Benchmark for Fe2CoGa (Fm-3m)

### Lattice constant a
| source | value | notes |
|---|---|---|
| PBEsol | 5.661 Å | calculated |
| lab | 5.767 Å | L2_1 |

### Net moment
| source | value | notes |
|---|---|---|
| PBE | 1.423 μB/atom | calculated |
| PBEsol | 1.399 μB/atom | calculated |
| revTPSS | 1.537 μB/atom | calculated |
| r²SCAN | 1.739 μB/atom | calculated |
| LDA | 1.363 μB/atom | calculated |
| lab | 1.27 μB | saturation moment per atom, L2_1 |

### Volume
| source | value | notes |
|---|---|---|
| MACE-MPA-0 (machine-learned potential) | 12.3 Å³/atom | calculated |
| SevenNet-l3i5 (machine-learned potential) | 11.98 Å³/atom | calculated |
| PBEsol | 11.34 Å³/atom | calculated |
| lab | 11.99 Å³/atom | diffraction |